First-principles data

Task: estimate the HSE06 result for Va_As[0] (site 3 of 7) in InGa3Al3As7 (space group #8) (periodic cell with 42 atoms).
Answer: calculated largest Eg near the Fermi energy 0.330 eV and calculated gap between the highest occupied and lowest unoccupied levels 0.000 eV

Q: What does vdW-DF2 give for P substituting for S in Cd4SSe3 (space group Pmm2) (1 in 4) (remark: doubtful: it includes the strain energy of another functional's geometry)?
A: The ΔE_sub is 2.16 eV.

Q: What does PBEsol give for a (010)-oriented surface of W7Ag (space group #65) (thickness t = 8.9 Å)?
A: The vacuum work function is 4.79 eV.

Q: What does PET-OMAD-S (machine-learned potential) give for W_Nb (site 4 of 4) in ZrTaNb4N6 (space group #156) (1 of 16 replaced)?
A: The ΔE_sub is 2.20 eV.

Q: What does r2SCAN give for Ge_In in La3Ir8In (space group #160) (1 of 4 replaced)?
A: The density of electronic states g(E) within roughly 0.4 eV on either side of the Fermi level is 0.811 states/eV per atom.

Task: estimate the r2SCAN+rVV10 result for PbGeI4 (space group #12).
Answer: enthalpy of formation -0.78 eV atom⁻¹

Task: estimate the r2SCAN+SOC result for the (100) surface of BaCaZn (space group I4mm) (13.5 Å film).
Answer: density of electronic states g(E) within roughly 0.2 eV on either side of the Fermi level 0.990 states/eV per atom

Task: estimate the r2SCAN+SOC result for a (001)-oriented surface of Mg2Pd4Sn3 (space group #12) (thickness t = 9.1 Å).
Answer: vacuum work function 4.79 eV

Q: What does PET-MAD-S 1.6 (machine-learned potential) give for a (10-11)-oriented surface of Y4Rh2Au (space group #166) (thickness t = 4.1 Å)?
A: The surface energy γ is 1.09 J/m2.

Q: What does r2SCAN give for a (010)-oriented surface of TiWB2 (space group #26) (thickness t = 13.4 Å)?
A: The mean nearest-neighbor separation is 2.054 Å, the extent of the slab's atomic coordinates along the surface normal is 12.13 Å and the smallest interatomic separation is 1.756 Å.

Task: estimate the rigid-ion Morse (force field) result for Mg2GeO4 (space group #70).
Answer: mean atomic volume 11.8 A^3/atom
Experimentally, Mg2GeO4 (Fd-3m) has a volume of 10.01 Å³/atom (diffraction).

Task: estimate the WC result for Nb6Mo5Ru (space group #71).
Answer: calculated band gap 0.00 eV

Task: estimate the PBEsol+DMFT result for a (11-20)-oriented surface of CrB2 (space group #166) (thickness t = 4.3 Å).
Answer: highest long-lived on-site d-electron moment in the paramagnetic (PM) phase 0.540 μB, max. instantaneous d moment 2.013 μB and quasiparticle mass enhancement factor m*/mb 1.448

Q: What does HSE06 give for a (100)-oriented surface of Pb7S3Se4 (space group #12) (thickness t = 8.6 Å)?
A: The calculated minimum direct band gap is 0.967 eV.

Task: estimate the MACE-MPA-0 (machine-learned potential) result for Va_Sb[0] (8-fold site) in MgLaSb2 (space group #129) (64-atom cell, μi = μi(pure element)).
Answer: defect formation enthalpy ΔHf 1.80 eV

Task: estimate the r2SCAN result for V3Pt5 (space group #38).
Answer: mean atomic volume 14.4 A^3/atom

Task: estimate the BEEF-vdW result for N_O (site 4 of 4) in MgTi2O4 (space group #160) (1 of 16 replaced).
Answer: density of electronic states g(E) within roughly 0.4 eV on either side of the Fermi level 0.460 states/eV per atom

Q: What does HSE06 give for BaSrTiMnSe6 (space group P3m1)?
A: The density of electronic states g(E) within roughly 0.4 eV on either side of the Fermi level is 0.216 states/eV per atom, the spin polarisation of the electronic states near the Fermi level is 49.17 % and the largest local spin magnetic moment μ_spin is 3.547 μB.

Q: What does PBEsol give for Ca substituting for Sr in Sr2AgAuO4 (space group C2/m) (1 in 6)?
A: The ΔE_sub is -0.16 eV.

Task: estimate the PBEsol result for Li substituting for Ag in Ca3Ag2Zn (space group C2/m) (1 in 8).
Answer: density of electronic states g(E) within roughly 0.4 eV on either side of the Fermi level 0.715 states/eV per atom

Q: What does PBEsol give for Si_C[0] in SnSi10C (space group #6) (72-atom cell, μi = μi(pure element))?
A: The defect formation enthalpy ΔHf is -1.64 eV.

Task: estimate the HSE06 result for a (100)-oriented surface of WPt5 (space group #65) (thickness t = 5.8 Å).
Answer: calculated band gap 0.00 eV

Task: estimate the PBEsol result for a (100)-oriented surface of YFe2Ge2 (space group #139) (thickness t = 7.9 Å).
Answer: vacuum work function 4.28 eV

Task: estimate the vdW-DF-cx result for TiIrGe (space group P-6m2).
Answer: density of electronic states g(E) within roughly 0.4 eV on either side of the Fermi level 0.655 states/eV per atom